Simulation summary

According to PBE+D3(BJ), NbW2MoS8 in P3m1 (-2% biaxial strain in the (0001) plane) has a cell parameter a of 3.123 Å, a unit-cell parameter c of 24.18 Å, a theoretical density of 6.608 g/cm^3, an avg. NN distance rNN of 2.406 Å, a distance from molybdenum to the closest atom in its first coordination shell of 2.393 Å and a longest Mo bond length in the first coordination shell of 2.393 Å. According to DFT (PBE), ferberite (FeWO₄) in No. 13 (-0.8% uniaxial strain along [001]) has a cell parameter a of 4.735 Å, a lattice constant b of 5.757 Å, a unit-cell parameter c of 4.950 Å, a theoretical density of 7.474 g/cm^3, an avg. NN distance rNN of 1.906 Å and a distance from oxygen to the closest atom in its first coordination shell of 1.827 Å. Experimentally, FeWO4 (P2/c) has a = 4.742, b = 5.722, c = 4.971 Å (synchrotron powder XRD, on the paper's own axes). Experimentally, unstrained FeWO4 (ferberite, P2/c) has a density of 7.5 g/cm³ (natural mineral). At the DFT (PBEsol) level, B11 TiAg (at 3 GPa) shows a cell parameter a of 2.849 Å, a unit-cell parameter c of 7.980 Å, a theoretical density of 7.984 g/cm^3, an avg. NN distance rNN of 2.799 Å, a distance from titanium to the closest atom in its first coordination shell of 2.749 Å and a longest Ti bond length in the first coordination shell of 2.870 Å. In the lab, TiAg (P4/nmm) at ambient pressure shows a = 2.903 Å. According to DFT (PBE), GaAl₂N₃ in No. 8 (+2% uniaxial strain along [100]) has a cell parameter a of 11.81 Å, a lattice constant b of 3.146 Å, a unit-cell parameter c of 7.440 Å, a theoretical density of 4.123 g/cm^3, an avg. NN distance rNN of 1.917 Å and a distance from aluminum to the closest atom in its first coordination shell of 1.902 Å. At the DFT (PBE) level, MgZn3O4 in Pmm2 (-1.6% uniaxial strain along [100]) shows a cell parameter a of 3.221 Å, a lattice constant b of 6.514 Å, a unit-cell parameter c of 4.661 Å, a theoretical density of 4.830 g/cm^3, an avg. NN distance rNN of 1.990 Å and a distance from zinc to the closest atom in its first coordination shell of 1.994 Å. According to r2SCAN+D3(BJ), HCl in No. 107 (at 1 GPa) (remark: doubtful) has a cell parameter a of 3.700 Å and a change in cell volume of -9.995 %. According to DFT (PBEsol), Cs2ZrI6 in Fm-3m has a cell parameter a of 11.52 Å, a theoretical density of 4.854 g/cm^3, an avg. NN distance rNN of 3.119 Å, a distance from iodine to the closest atom in its first coordination shell of 2.846 Å and a longest I bond length in the first coordination shell of 2.846 Å. As measured, it has a = 11.613 Å (K2PtCl6 type). At the PBE+U level, LaMnGe2O7 in Cmme shows a cell parameter a of 8.140 Å, a lattice constant b of 14.21 Å and a unit-cell parameter c of 4.787 Å. According to r2SCAN meta-GGA, ordered Hf₀.₂₅Ti₀.₇₅Si in No. 6 (+3% biaxial strain in the (001) plane) has a cell parameter a of 5.211 Å, a lattice constant b of 3.777 Å, a unit-cell parameter c of 6.456 Å, a theoretical density of 5.677 g/cm^3, an avg. NN distance rNN of 2.543 Å and a distance from titanium to the closest atom in its first coordination shell of 2.591 Å. At the DFT (PBE) level, high-temperature clinoenstatite (MgSiO₃) in No. 15 (+1% uniaxial strain along [001]) shows a cell parameter a of 10.23 Å, a lattice constant b of 8.828 Å, a unit-cell parameter c of 5.439 Å, a theoretical density of 2.951 g/cm^3, an avg. NN distance rNN of 1.719 Å and a distance from silicon to the closest atom in its first coordination shell of 1.616 Å. When unstrained MgSiO3 (phase not stated) is measured, the density is 3.16 g/cm³. According to PBE+D3(BJ), MoVS₄ in No. 187 (+0.5% biaxial strain in the (0001) plane) has a cell parameter a of 3.161 Å, a unit-cell parameter c of 11.79 Å, a theoretical density of 4.479 g/cm^3, an avg. NN distance rNN of 2.375 Å, a distance from molybdenum to the closest atom in its first coordination shell of 2.400 Å and a longest Mo bond length in the first coordination shell of 2.400 Å. According to DFT (PBE), MnSe in No. 166 (+1% biaxial strain in the (0001) plane) has a cell parameter a of 3.858 Å, a unit-cell parameter c of 9.224 Å, a theoretical density of 5.609 g/cm^3, an avg. NN distance rNN of 2.707 Å, a distance from manganese to the closest atom in its first coordination shell of 2.707 Å and a longest Mn bond length in the first coordination shell of 2.707 Å. As measured, unstrained MnSe (cubic, Fm-3m) has a density of 5.45 g/cm³ (298 K). At the DFT (PBEsol) level, ordered In₀.₂₅Ga₀.₇₅N in No. 156 (-1% uniaxial strain along [0001]) shows a cell parameter a of 3.271 Å, a unit-cell parameter c of 10.60 Å, a theoretical density of 6.427 g/cm^3, an avg. NN distance rNN of 1.956 Å, a distance from indium to the closest atom in its first coordination shell of 2.071 Å and a longest In bond length in the first coordination shell of 2.155 Å. At the DFT (PBEsol) level, La₃Ti₂N₃O₄ in No. 119 (at 8 GPa) shows a cell parameter a of 3.852 Å, a unit-cell parameter c of 20.23 Å, a theoretical density of 6.841 g/cm^3, an avg. NN distance rNN of 2.102 Å, a distance from nitrogen to the closest atom in its first coordination shell of 1.899 Å and a longest N bond length in the first coordination shell of 1.930 Å. According to DFT (PBE), fluorite-type CoSi₂ (+3% uniaxial strain along [111]) has a cell parameter a of 5.383 Å, a theoretical density of 4.908 g/cm^3, an avg. NN distance rNN of 2.324 Å, a distance from cobalt to the closest atom in its first coordination shell of 2.324 Å, a longest Co bond length in the first coordination shell of 2.352 Å and a mean transverse normal strain of -0.894 %. As measured, unstrained CoSi2 (Fm-3m) has a = 5.365 Å (300 K) and a density of 4.9 g/cm³ (300 K). According to DFT (PBEsol), In₃Cu₅O₄ in No. 6 has a cell parameter a of 5.187 Å, a lattice constant b of 6.622 Å, a unit-cell parameter c of 5.689 Å, a theoretical density of 6.599 g/cm^3, an avg. NN distance rNN of 1.947 Å and a lattice parameter β (conventional cell) of 110.8 deg.